Relaxed structures from a DFT study of H on O's site in HfO2 (P42/nmc)

They can include metastable forms and reference structures, such as a clean host or a free molecule. Learned potentials proposed many of the starting structures, and made any amorphous part.

A periodic cell (HHf20O39, charge -3), relaxed in r2SCAN with forces of up to 0.24 eV/Å left:
60
Lattice="3.5764 7.1528 -5.2019 3.5764 7.1528 5.2019 7.1528 -3.5764 -5.2019" pbc="T T T"
O 9.871 2.647 -8.046
O 8.046 4.456 -7.4
Hf 6.129 4.442 -6.561
Hf 9.815 4.34 -6.433
O 10.111 6.238 -5.703
O 9.951 2.546 -5.461
O 6.414 2.732 -5.516
O 13.248 9.831 -5.453
O 6.475 6.061 -5.354
O 8.18 7.948 -4.968
O 8.103 0.84 -4.917
O 4.457 4.479 -4.948
O 11.718 8.03 -4.866
O 8.407 4.447 -4.757
H 6.908 -2.661 -4.412
Hf 8.064 -1.129 -4.063
Hf 4.447 6.53 -4.149
Hf 11.555 6.191 -4.011
Hf 7.965 9.711 -3.954
Hf 8.087 2.579 -3.9
Hf 11.635 9.819 -3.874
Hf 4.433 2.758 -3.828
Hf 7.91 6.189 -3.769
O 6.25 -0.665 -3.029
O 2.596 2.989 -3.04
O 9.82 6.427 -3.017
O 6.293 2.692 -2.949
O 9.903 2.854 -2.886
O 6.21 9.904 -2.906
O 9.72 9.875 -2.902
O 6.118 6.167 -2.767
O 4.368 0.98 -2.36
O 4.415 8.119 -2.393
O 8.088 1.133 -2.255
O 7.955 8.024 -2.349
O 11.552 8.258 -2.28
O 7.94 11.679 -2.317
O 4.501 4.196 -2.171
O 8.063 4.6 -2.2
Hf 6.211 0.876 -1.406
Hf 2.635 4.411 -1.407
Hf 6.151 7.998 -1.369
Hf 10.01 4.397 -1.326
Hf 9.796 8.064 -1.316
Hf 6.286 4.458 -1.219
Hf 6.195 11.583 -1.217
Hf 2.571 0.717 -1.112
O 9.972 6.24 -0.441
O 2.682 2.629 -0.339
O 6.348 2.618 -0.319
O 6.252 9.748 -0.335
O 6.274 6.309 -0.215
O 4.463 7.951 0.23
O 8.178 8.084 0.259
O 4.608 4.391 0.362
O 7.914 4.524 0.432
Hf 4.48 6.166 1.295
Hf 8.014 6.347 1.33
O 6.229 6.223 2.414
O 4.564 8.3 2.797
